First-principles data

Q: What does DFT (LDA) give for tetragonal CuGdOSe (P4/nmm, #129)?
A: The net spin moment is 1.8 Bohr magnetons per atom.

Q: What does HSE12 give for trigonal Fe₂Si (P-3m1, #164) (-0.8% uniaxial strain along [0001])?
A: The net spin moment is 1.5 Bohr magnetons per atom.

Q: What does MS-B86bl give for tetragonal Cd₄MnPd₅ (P4/mmm, #123) (remark: not the ground state)?
A: The net spin moment is 0.4 Bohr magnetons per atom.

Task: estimate the TM result for L10 FePt (P4/mmm, #123) (+1.5% shear strain between [110] and [001]).
Answer: net spin moment 1.6 Bohr magnetons per atom
Measurements on unstrained FePt (P4/mmm) find a net moment of 1.7 μB/atom.

Q: What does r²SCAN+rVV10 give for cubic GaMnNbRu (F-43m, #216)?
A: The net spin moment is 0.9 Bohr magnetons per atom.

Q: What does DFT (LDA) give for tetragonal AlCoIrTi (P4₂22, #93)?
A: The net spin moment is 0.2 Bohr magnetons per atom.

Q: What does DFT (PBEsol) give for orthorhombic CoPd₃ (Cmmm, #65)?
A: The net spin moment is 0.8 Bohr magnetons per atom.
When CoPd3 (phase not stated) is measured, the saturation moment per atom is 0.84 μB.

Q: What does DFT (PBEsol) give for Pr2Fe2O3Se2 (I4/mmm)?
A: The net spin moment is 1.2 Bohr magnetons per atom.

Task: estimate the DFT (PBEsol) result for monoclinic Eu₃Se₂Sn₂Te₃ (C2/m, #12).
Answer: net spin moment 2.1 Bohr magnetons per atom

Task: estimate the hybrid DFT (HSE06) result for NbRu2CoAl2 (Pmma).
Answer: net spin moment 0.1 Bohr magnetons per atom

Q: What does DFT (LDA) give for C14H16Cu2N8S4 (P-1) (at 1 GPa)?
A: The net spin moment is 0.0 Bohr magnetons per atom.

Task: estimate the WC result for tetragonal CoGaMn (I4mm, #107).
Answer: net spin moment 1.4 Bohr magnetons per atom

Q: What does DFT (LDA) give for tetragonal Au₂CeGa₂ (I4/mmm, #139) (on the lattice of CeAu2Si2) (remark: doubtful)?
A: The net spin moment is 0.1 Bohr magnetons per atom.

Task: estimate the DFT (PBEsol) result for orthorhombic CeIn₂Pt (Cmcm, #63).
Answer: net spin moment 0.1 Bohr magnetons per atom

Q: What does DFT (r2SCAN) give for tetragonal Ni₃Pt (I4/mmm, #139)?
A: The net spin moment is 0.7 Bohr magnetons per atom.
Measurements on Ni0.75Pt0.25 (alloy) find a saturation moment per atom of 0.44 μB.

Q: What does TASK give for D019 Fe₃Ga (-1% uniaxial strain along [0001])?
A: The net spin moment is 1.9 Bohr magnetons per atom.

Task: estimate the DFT (PBEsol) result for tetragonal DyPtSb (I-4m2, #119) (-1% uniaxial strain along [001]).
Answer: net spin moment 0.0 Bohr magnetons per atom

Q: What does HSE06+D3(BJ) give for C6H8Cl6Cu2N4 (P-1) (-0.8% biaxial strain in the (001) plane) (remark: not the ground state)?
A: The net spin moment is 0.1 Bohr magnetons per atom.

Task: estimate the r²SCAN+rVV10 result for FeIrPdGa (F-43m) (remark: doubtful).
Answer: net spin moment 1.0 Bohr magnetons per atom

Q: What does DFT (PBEsol) give for cubic Ga₃U (Pm-3m, #221)?
A: The net spin moment is 0.0 Bohr magnetons per atom.

Q: What does hybrid DFT (HSE06) give for rhombohedral Eu₃SnTe₅Zn (R3m, #160) (at 1 GPa)?
A: The net spin moment is 2.1 Bohr magnetons per atom.

Q: What does DFT (PBEsol) give for tetragonal CoCu₂S₄Sn (I-42m, #121) (remark: not the ground state)?
A: The net spin moment is 0.3 Bohr magnetons per atom.

Task: estimate the DFT (r2SCAN) result for cubic AlMnRuTi (F-43m, #216) (spins up-up-down-down).
Answer: net spin moment 0.0 Bohr magnetons per atom

Q: What does DFT (PBEsol) give for Hf4Mn (Ibam) (+1% biaxial strain in the (001) plane)?
A: The net spin moment is 0.1 Bohr magnetons per atom.

Task: estimate the MS-B86bl result for cubic Co₂MnPb (Fm-3m, #225).
Answer: net spin moment 1.3 Bohr magnetons per atom

Task: estimate the GAM result for monoclinic AlCo₂Cu₄ (C2/m, #12).
Answer: net spin moment 0.4 Bohr magnetons per atom

Q: What does DFT (r2SCAN) give for FeNbO3 (R-3c)?
A: The net spin moment is 0.6 Bohr magnetons per atom.

Q: What does hybrid DFT (HSE06) give for tetragonal B₄CrFeNb₄ (P4/m, #83)?
A: The net spin moment is 0.2 Bohr magnetons per atom.

Q: What does DFT (r2SCAN) give for Ba2RuNbO6 (P4/mmm) (P4/mmm order with 67% unlike pairs)?
A: The net spin moment is 0.1 Bohr magnetons per atom.

Task: estimate the DFT (r2SCAN) result for tetragonal Fe₃Mn₃Ni₂Pt₂ (P4mm, #99) (at 6 GPa).
Answer: net spin moment 2.1 Bohr magnetons per atom

Q: What does DFT (r2SCAN) give for tetragonal AgCo₄ (I4/m, #87) (+1.5% biaxial strain in the (001) plane)?
A: The net spin moment is 1.5 Bohr magnetons per atom.

Task: estimate the mBEEF result for orthorhombic CoFe₅Pt₄ (Cmmm, #65).
Answer: net spin moment 1.8 Bohr magnetons per atom